revTPSS run on orthorhombic Ni₂Si finished: lattice constant a = 4.879 Å, lattice constant b = 3.701 Å, lattice constant c = 6.997 Å [experiment: a = 5.009 Å (powder, X-ray diffraction, on the paper's own axes)]
r2SCAN+U run on Pb₂MnO₄ (space group P4̄2₁c) finished: lattice constant a = 12.909 Å, lattice constant c = 5.135 Å [experiment: a = 12.773, c = 5.142 Å (diffraction)]
optB86b-vdW run on Li₃N (space group P6/mmm) finished: volume = 11.0 Å³ per atom [experiment: volume 11.36 Å³/atom (diffraction)]
HSE06+D3 run on cubic elpasolite Cs₂KMnF₆ finished: bulk modulus = 39 GPa
DFT (PBEsol) run on cubic Sc₂O₃ finished: isotropic shear modulus = 83.3 GPa, isotropic Young's modulus = 216 GPa, isotropic Poisson's ratio = 0.299, elastic constant C11 = 280 GPa, elastic constant C12 = 129 GPa, elastic constant C13 = 129 GPa [experiment: shear modulus 90 GPa (cubic, 293 K), Young's modulus 225 GPa (ceramic), Poisson's ratio 0.288 (polycrystal, 99.8% dense, ultrasonic pulse-echo)]
revPBE+D3 run on HoFeO₃ perovskite (remark: 4f moments left out) finished: spin moment of Fe = 3.54 μB [experiment: ordered moment 4.6 μB (for Fe, neutron diffraction)]
r2SCAN+rVV10 run on zinc-blende GaSb (space group F4̄3m) finished: energy of formation = -0.21 eV per atom [experiment: formation enthalpy -9.9 kcal/mol, or -0.215 eV/atom (298 K)]
r2SCAN meta-GGA run on FeSi-type ReSi finished: energy of formation = -0.28 eV per atom [experiment: formation enthalpy -52.7 kJ/mol (298 K)]